Calculated properties

compound; symmetry; method; volume per atom [A^3/atom]; measured
AlTaO4; P42/n; DFT (r2SCAN); 12.8; AlTaO4 (C2/m): volume 11.73 Å³/atom (diffraction)